First-principles data

formula & space group & functional & cell volume per atom [Å^3/atom] & expt. \\
\hline
NiMn(CO3)2 & R-3 & r2SCAN+U & 9.7 & - \\
Tb$_{2}$GeSiH$_{2}$ & Amm2 & PBEsol & 14.8 & - \\
rubidium potassium tantalum oxide (RbKTa$_{2}$O$_{6}$) & Fm$\bar{3}$m & PBEsol & 12.9 & - \\
Li-Ag-Bi compound Li$_{2}$AgBi & F$\bar{4}$3m & r2SCAN & 19.6 & volume = 19.10 Å³/atom (diffraction) \\